KAu(SO4)2 (C2/c): calculated and measured properties

Volume: lab: 13.87 Å³/atom (diffraction) | calculated: r2SCAN 14.06 Å³/atom; r²SCAN+rVV10 13.41 Å³/atom